First-principles data

Within RPBE, TaNb3AsP3 (space group Pmm2) (+1.5% uniaxial strain along [100]) (remark: doubtful) is found to have a density of states within about 0.2 eV of the Fermi level of 0.114 states/eV per atom.

Within MACE-MPA-0 (machine-learned potential), O3-type NaCrS2 (space group R-3m) (-3% biaxial strain in the (0001) plane) is found to have a volume of 17.5 Å³/atom. In the lab, unstrained NaCrS2 (R-3m) shows a volume of 17.77 Å³/atom (300 K, diffraction).

CaCuP (calcium copper phosphide) (space group P6₃/mmc) (+3% uniaxial strain along [0001], other dimensions held) was studied in PET-OMAD-S (machine-learned potential), where its energy relative to the unstrained cell equals 4.491 meV/atom and its uniaxial stress, positive in tension equals 2.676 GPa.

Within LDA, zinc-blende AlP (space group F-43m) (-1.2% biaxial strain in the (110) plane) is found to have a calculated band gap of 1.35 eV. In the lab, unstrained AlP (F-43m) shows a band gap of 2.45 eV (300 K, indirect absorption edge).

Within GGA-PBEsol, Mn5Ge3 (space group P63/mcm) is found to have a density of states within about 0.4 eV of the Fermi level of 0.713 states/eV per atom, a spin polarisation near the Fermi level of -17.58 % and a largest spin moment on one atom of 3.003 μB. Measurements on it find an ordered moment of 2.35 μB (hexagonal Mn5Si3-type (D8_8), powder, for Mn, 50 K, vibrating sample magnetometry).

Within GGA-PBEsol, marcasite-type cobalt diantimonide (+2% uniaxial strain along [010]) is found to have a volume of 19.8 Å³/atom.

Within PBE0, copper iron tin sulfide (space group Fmm2) (+1.5% uniaxial strain along [100]) is found to have a net moment of 0.00 μB/atom.

Within GGA-PBE, Hf3ZrS4Se4 (space group P3m1) (+2.4% biaxial strain in the (0001) plane) is found to have a calculated smallest direct gap of 0.766 eV.

rhombohedral La₂Ni₇ was studied in GGA-PBEsol, where its volume equals 14.3 Å³/atom. Measurements on La2Ni7 (P63/mmc) find a volume of 15.12 Å³/atom (diffraction).

In₃GaSe₃S (space group P3m1) was studied in rVV10, where its energy of formation equals -0.51 eV/atom.

HgZnSiSe₄ (space group I4̄) was studied in PET-OMAD-S (machine-learned potential), where its elastic constant C44 equals 27.41 GPa.

ferroelectric sodium nitrite (+1.6% uniaxial strain along [010], other dimensions held) was studied in HSE06@PBE, where its calculated smallest direct gap equals 4.612 eV. Measurements on unstrained NaNO2 (Imm2) find an optical gap of 3.22 eV (77 K, optical absorption onset).

Within HSE, InGaAs2 (space group P3m1) is found to have a calculated smallest direct gap of 0.415 eV. Experiment gives Ga0.5In0.5As (alloy, F-43m) a band gap of 0.75 eV.

A nanosheet of indium monosulfide was studied in AM05 (remark: doubtful), where its hole mass (harmonic mean over directions) equals 4.898 m_e.

Within EAM (force field), orthorhombic TaNi₃ (-3.6% uniaxial strain along [010], other dimensions held) is found to have an energy relative to the unstrained cell of 20.55 meV/atom and a uniaxial stress, positive in tension of -16.13 GPa.

Ge₂InSbTe₅ (space group P3̄m1) (P-3m1 order with 33% unlike pairs) was studied in rev-vdW-DF2, where its calculated band gap equals 0.00 eV.

ordered Cd₀.₂₅Zn₀.₇₅Te (space group P3m1) (+1.2% biaxial strain in the (0001) plane) was studied in GGA-PBEsol, where its lowest optical phonon at the zone centre (negative if imaginary) equals 27.84 cm⁻¹.

ordered NbAs₀.₇₅P₀.₂₅ (space group C2) (-0.8% biaxial strain in the (010) plane) was studied in r²SCAN, where its longest distance from Nb to its first shell of neighbours equals 2.624 Å and its strain normal to the (010) plane equals 0.758 %.

Within GGA-PBE, SnGe2Si3N8 (space group Pm) (+2% uniaxial strain along [001], other dimensions held) is found to have a lowest optical phonon at the zone centre (negative if imaginary) of 90.12 cm⁻¹, a mean electronic relative permittivity of 5.041 and a long-wavelength refractive index (mean over directions) of 2.245.

K₅NI₂ (space group P4/mmm) was studied in revPBE, where its volume equals 40.7 Å³/atom.

A nanosheet of HfSSe was studied in GGA-PBE, where its ionization energy equals 5.67 eV.

Within LAK, KSn₂NF₂ (space group P6̄m2) (at 2 GPa) is found to have a calculated smallest direct gap of 0.525 eV.

Pt₇Ni intermetallic (space group P2/m) (+2% biaxial strain in the (001) plane) was studied in GGA-PBEsol, where its net moment equals 0.20 μB/atom.

ordered In₂S₁.₅Se₁.₅ (space group R32) (-1.2% biaxial strain in the (10-10) plane) was studied in PET-MAD-S 1.6 (machine-learned potential), where its volume equals 23.7 Å³/atom.

Within GGA-PBEsol, InAlAsSb (space group Pmm2) (on the lattice of InAlPSb) is found to have a density of states within about 0.2 eV of the Fermi level of 0.375 states/eV per atom.

1T-PtSe2 (space group P-3m1) (+2.4% biaxial strain in the (0001) plane) was studied in PBE+D3(BJ) (remark: without LO-TO splitting), where its top optical phonon equals 210 cm-1.

Sr₃HfZr₂O₉ (strontium hafnium zirconium oxide) (space group Cmmm) was studied in SevenNet-l3i5 (machine-learned potential) (remark: without LO-TO splitting), where its top optical phonon equals 795 cm-1.

Within PET-OMat-S (machine-learned potential), TiTaSi₄ (titanium tantalum silicide) (space group Pm) is found to have a volume of 14.7 Å³/atom.

CrNbS4 (space group Cmmm) (+1% uniaxial strain along [001]) was studied in GGA-PBEsol, where its net moment equals 0.42 μB/atom.

Within GW (G0W0 from PBE), orthorhombic tin(II) selenide (space group Pnma) (+1.2% biaxial strain in the (100) plane) is found to have a calculated band gap of 0.89 eV. As measured, unstrained SnSe (orthorhombic layered, Pnma) has a band gap of 0.98 eV (80 K, optical absorption).

Within SevenNet-0 (machine-learned potential), NbS₂F (space group Amm2) is found to have an energy of formation of -1.31 eV/atom.

In8Te2Se3S3 (space group P3m1) was studied in PBE+D3(BJ), where its energy of formation equals -0.44 eV/atom.